Computed values

Co2Cu5 [C2/m]
functional: HSE06
calculated energy band gap: 0.00 eV

L12 Ni3Fe [Pm-3m]
functional: EAM (force field)
mean atomic volume: 10.4 Å³/atom
expt.: volume = 11.14 Å³/atom (diffraction)

TiAuAl2 [P4/mmm]
functional: HSE03
electronic density of states near the Fermi level (within about 0.4 eV): 0.391 states/eV per atom

La2Ni2O5 [P42/m]
functional: TM
average electron effective mass: 1.97 m_0

Sr2Pd4As3 [I-4m2]
functional: SCAN+rVV10
remark: doubtful
electronic density of states near the Fermi level (within about 0.2 eV): 0.474 states/eV per atom

RuCoNi2 [R-3m]
functional: PET-OMat-S (machine-learned potential)
remark: without LO-TO splitting
ω_max(Γ): 266 cm⁻¹

SrRuPF (100) [P4/nmm], slab thickness = 6.0 Å
functional: r2SCAN+SOC
electronic density of states near the Fermi level (within about 0.2 eV): 0.387 states/eV per atom

ZnGa3Al12 [P4/mmm]
functional: HSE06
electronic density of states near the Fermi level (within about 0.4 eV): 0.318 states/eV per atom

LiNbO3-type ZnTiO3 [R3c], In(Zn), 1 of 8 replaced
functional: optB88-vdW
net spin magnetisation per cell: 0.999 μB
largest on-site spin moment: 0.141 μB

YPd6Cu6 [C2/m], Au(Pd) (site 3 of 3), 1 of 12 replaced
functional: HSE06
substitution energy: 0.24 eV

NbMo3Se6Te2 [P3m1], neutral V(Se) (site 3 of 6), relative to the pure elements, supercell of 36 atoms
functional: r²SCAN
remark: doubtful: it includes the strain energy of another functional's geometry
defect formation energy: 3.07 eV

ordered Cs0.2Rb0.8F (010) [C2/m], slab thickness = 6.0 Å
functional: r²SCAN
surface energy per unit area: 0.38 J m⁻²

Cd4Sn8Zn4O15N [Cm]
functional: HSE06+D3(BJ)
calculated largest spacing between adjacent energy levels near the Fermi level: 0.211 eV
calculated highest occupied to lowest unoccupied eigenvalue gap: 0.211 eV
largest on-site spin moment: 0.244 μB

Sr2PtH4 [I4/mmm], Co substituting for Pt, 1 in 5
functional: GGA-PBEsol
substitution energy: 2.65 eV

Sr8BiSb5 [I-4], neutral O interstitial, 28-atom cell, from the pure elements
functional: LAK
remark: doubtful: it includes the strain energy of another functional's geometry
defect formation energy: -2.97 eV

WMoS4, neutral S-on-Mo antisite in a sheet, 24-atom cell
functional: rSCAN
EA: 5.04 eV

CeY2In3 [P4/mmm]
functional: HSE06
electronic density of states near the Fermi level (within about 0.4 eV): 0.506 states/eV per atom
spin polarization near the Fermi level: 1.09 %
largest on-site spin moment: 1.276 μB

K6O2ClBr [Cmmm], neutral He interstitial, 30-atom cell
functional: r²SCAN
maximum host-atom displacement Δr_max: 0.503 Å

KMnSb (100) [P4/nmm], slab thickness = 11.4 Å
functional: r²SCAN
remark: not the ground state
net magnetic moment μ: 1.53 Bohr magnetons per atom

ordered RbMo0.5W0.5Cl6 [R-3m]
functional: r²SCAN
mean atomic volume: 28.3 Å³/atom

HfNb2P [Cmcm], (010) surface, 14.7 Å film
functional: r2SCAN+SOC
electronic density of states near the Fermi level (within about 0.2 eV): 0.622 states/eV per atom

NiAs-type ScTe, Sn(Sc), 1 of 24 replaced
functional: GGA-PBEsol
substitution energy: 2.80 eV

SmCoSb2 (100) [P4/nmm], slab thickness = 4.3 Å
functional: GGA-PBEsol
calculated energy band gap: 0.00 eV

Ta5Pt [Cmmm], (010) surface, 20.2 Å film
functional: r2SCAN+D3(BJ)-ATM
E_vac − E_F: 4.67 eV